DFT (PBE) predicts that Co₄La₂Mg₁₇ (space group I4̄2m) has a net magnetic moment μ of 0.00 Bohr magnetons per atom. PBE+U gives InMo₄V₂O₁₇ (space group P3̄m1) a net magnetic moment μ of 0.04 Bohr magnetons per atom. optB86b-vdW predicts that Co (space group Fm3̄m) has a net magnetic moment μ of 1.60 Bohr magnetons per atom. Experiment gives it a saturation moment per atom of 1.7 μB (fcc, approximate value). DFT (r2SCAN) predicts that L12 GaFe₃ (spins ferromagnetic) has a net magnetic moment μ of 1.83 Bohr magnetons per atom. DFT-LDA predicts that CrAgTe₂ (space group R3m) (+3% biaxial strain in the (0001) plane) has a net magnetic moment μ of 0.76 Bohr magnetons per atom. DFT (PBE) predicts that Al₂YTiO₆ (space group P3̄m1) (+2.25% shear strain between [1-100] and [0001]) has a net magnetic moment μ of 0.10 Bohr magnetons per atom. r2SCAN+D4 predicts that AlB2-type ErSi₂ (+2% uniaxial strain along [0001]) has a net magnetic moment μ of 0.79 Bohr magnetons per atom. DFT (PBE) gives TiMnP₂ (space group P3̄m1) a net magnetic moment μ of 0.64 Bohr magnetons per atom. r2SCAN+rVV10 predicts that NiPS₃ (space group C2/m) (+0.5% biaxial strain in the (001) plane) has a net magnetic moment μ of 0.00 Bohr magnetons per atom. DFT-LDA predicts that Al₅Cu₄Co₃ (space group Cmm2) has a net magnetic moment μ of 0.19 Bohr magnetons per atom. DFT (PBE) predicts that AlGa₂TiP₄ (space group Pm) has a net magnetic moment μ of 0.07 Bohr magnetons per atom. DFT (PBE) gives Heusler Co₂MoGe a net magnetic moment μ of 0.79 Bohr magnetons per atom. LAK gives TaFeBa₂O₆ (space group P4/mmm) (+3% shear strain between [001] and [110]) a net magnetic moment μ of 0.49 Bohr magnetons per atom. DFT (r2SCAN) gives Sn₄Ir₃Fe (space group R3) (+2.4% biaxial strain in the (0001) plane) (remark: not the ground state) a net magnetic moment μ of 0.24 Bohr magnetons per atom. DFT (PBE) predicts that K3Re2OBr10 (space group I4/mmm) has a net magnetic moment μ of 0.17 Bohr magnetons per atom. DFT (PBEsol) gives IrCo (space group R-3m) (-1.2% uniaxial strain along [0001]) a net magnetic moment μ of 0.00 Bohr magnetons per atom. DFT (r2SCAN) predicts that VMnNi₄O₈ (space group Imm2) has a net magnetic moment μ of 0.29 Bohr magnetons per atom. PBE+U gives VFeCuO₄ (space group C222₁) a net magnetic moment μ of 0.00 Bohr magnetons per atom. LAK predicts that Ni₅Ca (space group P6/mmm) has a net magnetic moment μ of 0.44 Bohr magnetons per atom. WC predicts that B2 TiAu (space group Pm-3m) has a net magnetic moment μ of 0.44 Bohr magnetons per atom. revTPSS predicts that CoMnB₂ (space group P2₁/m) has a net magnetic moment μ of 0.50 Bohr magnetons per atom. In the lab, Co0.5Mn0.5B (alloy, Pnma) shows a saturation moment per atom of 0.4245 μB (VSM). DFT (PBE) predicts that PtFe₄ (space group R3̄m) (on the lattice of Fe4Co) has a net magnetic moment μ of 2.15 Bohr magnetons per atom. DFT (PBEsol) gives AgNi (space group P4/mmm) (-2.4% uniaxial strain along [001]) a net magnetic moment μ of 0.15 Bohr magnetons per atom. DFT (r2SCAN) gives Ni₃LaBaO₇ (space group Cm) a net magnetic moment μ of 0.00 Bohr magnetons per atom. rVV10 predicts that CrCl₃ (space group P3₂12) has a net magnetic moment μ of 0.75 Bohr magnetons per atom. Experimentally, CrCl3 (rhombohedral low-temperature phase, R-3) has a saturation moment per atom of 0.75 μB (in a saturating field, 2 K, magnetization). PBE+U predicts that VPb₂O₂F₅ (space group P1̄) has a net magnetic moment μ of 0.00 Bohr magnetons per atom. DFT (PBE) gives Ga₂FeCr (space group P4/mmm) (+0.8% uniaxial strain along [110]) a net magnetic moment μ of 0.00 Bohr magnetons per atom. DFT (r2SCAN) gives GaTiO₃ (space group R3c) a net magnetic moment μ of 0.20 Bohr magnetons per atom. r2SCAN+rVV10 gives Fe₂AsI (space group P6̄m2) a net magnetic moment μ of 1.33 Bohr magnetons per atom. DFT-LDA predicts that Co₄WTi (space group F4̄3m) has a net magnetic moment μ of 0.00 Bohr magnetons per atom. DFT (PBEsol) gives Ni₅Fe₂Pt₃ (space group P4/mmm) a net magnetic moment μ of 0.90 Bohr magnetons per atom. DFT (r2SCAN) predicts that NiCo₂Mn₃Si₆ (space group Cmmm) (on the lattice of Mn3Co2NiGe6) has a net magnetic moment μ of 0.48 Bohr magnetons per atom.